How well do first-principles methods describe RbNa2B6O10Cl (P212121)?

Volume. Calculations give 12.79 Å³/atom with r²SCAN. Experiment gives 12.81 Å³/atom (296 K, diffraction).